DFT results

| crystal | space group | system | theory | remark | result | measured |
|---|---|---|---|---|---|---|
| Ga1 In3 Mg12 Zn2 | No. 174 | - | MS2 | - | average DOS within approximately ±0.4 eV of the Fermi level 0.389 states/eV per atom | - |
| Ba1 La2 O6 Ru1 | No. 148 | - | LDA | - | computed maximum bandgap in the neighbourhood of the Fermi energy 1.518 eV; computed ε(lowest unoccupied) − ε(highest occupied) 0.030 eV | - |
| Sb2 Te5 | No. 12 | sheet, 3-layer slab | LDA | - | conduction band minimum below the vacuum level 4.73 eV | - |
| Bi1 Mo1 O4 | No. 30 | - | LDA | doubtful: it includes the strain energy of another functional's geometry | ΔH_f -1.75 eV/atom | - |
| Mn3FeB4 | Pm | - | HSE06 | - | computed band gap 0.00 eV | - |
| Sc2Se2Te | Immm | (100) surface, 7.8 Å film | TM | doubtful: it includes the strain energy of another functional's geometry | γ_surf 0.88 J/m² | - |
| Ge2 Hf1 Ni3 | No. 194 | (10-10) surface plane, 10.5 Å thick | r²SCAN | - | average nearest-neighbor distance 2.429 Å; separation of the film's two opposite outermost atomic planes 9.294 Å; min. internuclear distance 2.310 Å | - |
| Al2 Nb1 Ta2 | No. 127 | - | PBEsol | - | frequency of the lowest Γ-point optical mode (negative values denote imaginary frequencies) 73.71 cm^-1 | - |
| C1 F2 Y2 | No. 164 | (11-20) surface plane, 9.1 Å thick | PET-MAD-S 1.6+D3(BJ) (machine-learned potential) | - | γ_surf 1.79 J/m² | - |
| PtS2 | R-3m | - | LDA | doubtful: it relaxed to a cell whose proportions differ from the given one's by over 8% | V/N 17.5 A^3/atom | PtS2 (P-3m1): volume 18.26 Å³/atom (diffraction) |
| V7W6 | R-3m | (10-11) surface, 12.6 Å film | HSE06 | doubtful: it includes the strain energy of another functional's geometry | γ_surf 3.33 J/m² | - |
| TaMoS4 | R3m | Sb substituting for Ta, 1 in 4 | rVV10 | - | energy of substitution 4.68 eV | - |
| Co1 Ni1 Sb2 Zr2 | No. 43 | platinum dopant on a cobalt site (Pt_Co), 1 out of 4 | AM05 | - | average DOS within approximately ±0.4 eV of the Fermi level 0.546 states/eV per atom | - |
| Cl1 H2 Lu1 O2 | No. 62 | sulfur dopant on an oxygen site (S_O) (site 1 of 2), 1 out of 16 | PBEsol+D3(BJ) | - | computed maximum bandgap in the neighbourhood of the Fermi energy 4.000 eV; computed ε(lowest unoccupied) − ε(highest occupied) 4.000 eV | - |
| Al1 Ga1 In2 S3 Se1 | - | sheet | PBEsol | doubtful | conduction band minimum below the vacuum level 4.17 eV | - |
| Pd3 Sb4 U3 | No. 220 | tin dopant on an antimony site (Sn_Sb), 1 out of 16 | PBEsol | - | net spin magnetization integrated over the cell 23 μB; largest atomic spin magnetic moment 1.901 μB | - |